DFT results

At the revTPSS level, powellite (CaMoO₄) shows a bulk modulus B of 78 GPa. Experiment gives it a bulk modulus of 83 GPa.

At the AM05 level, zircon-type TbVO₄ shows a bulk modulus B of 134 GPa. In experiments on it, the bulk modulus is 122 GPa (zircon, powder, 300 K, high-pressure synchrotron XRD).

According to RPBE, rutile MgF₂ has a bulk modulus B of 81 GPa. Experimentally, it has a bulk modulus of 99.1 GPa.

According to PBEsol, zincblende InSb [F4̄3m] has a bulk modulus B of 43 GPa. In experiments on it, the bulk modulus is 46.9 GPa.

According to AM05, C14 TiCr₂ has a bulk modulus B of 213 GPa. As measured, it has a bulk modulus of 159 GPa (C14).

According to HSE06, half-Heusler ZrNiSn [F4̄3m] has a bulk modulus B of 134 GPa.

According to vdW-DF3-opt2, fcc Ca [Fm-3m] has a bulk modulus B of 17 GPa. Measurements on it find a bulk modulus of 17.2 GPa (fcc, 298 K, annealed).

According to vdW-DF3-opt2, palmierite-type Sr₃(PO₄)₂ has a bulk modulus B of 97 GPa. Experimentally, Sr3(PO4)2 (R-3m) has a bulk modulus of 89.5 GPa (powder, room-temperature synchrotron XRD in multianvil press to 20 GPa).

At the r2SCAN+D4 level, α-MoSi2 [I4/mmm] shows a bulk modulus B of 225 GPa. In experiments on MoSi2 (I4/mmm), the bulk modulus is 188.7 GPa (tetragonal, 298 K, about 95% dense, 5.966 g/cc).

At the BLYP level, rhombohedral LaAlO₃ [R3̄c] shows a bulk modulus B of 171 GPa. In experiments on LaAlO3 (R-3c), the bulk modulus is 190 GPa.

At the rev-vdW-DF2 level, BaCrO₄ [Pnma] shows a bulk modulus B of 54 GPa. When it is measured, the bulk modulus is 53 GPa.

According to LAK, Reuss's bound, as under hydrostatic pressure, mullite-type BiMn₂O₅ has a bulk modulus B of 131 GPa. When it is measured, the bulk modulus is 138 GPa (synchrotron powder XRD in diamond anvil cell).

At the BLYP level, chalcopyrite CuGaSe₂ shows a bulk modulus B of 49 GPa. Experiment gives it a bulk modulus of 71 GPa (chalcopyrite).

At the r²SCAN level, CsCl-type CsI [Pm-3m] shows a bulk modulus B of 12 GPa. As measured, it has a bulk modulus of 12.47 GPa (CsCl structure, Murnaghan fit to 45 kbar, piston displacement compression).

At the PBE0 level, LaB6 [Pm-3m] shows a bulk modulus B of 184 GPa. Experimentally, it has a bulk modulus of 164 GPa (CaB6 type).

According to LAK, brownmillerite Ca₂Fe₂O₅ has a bulk modulus B of 135 GPa.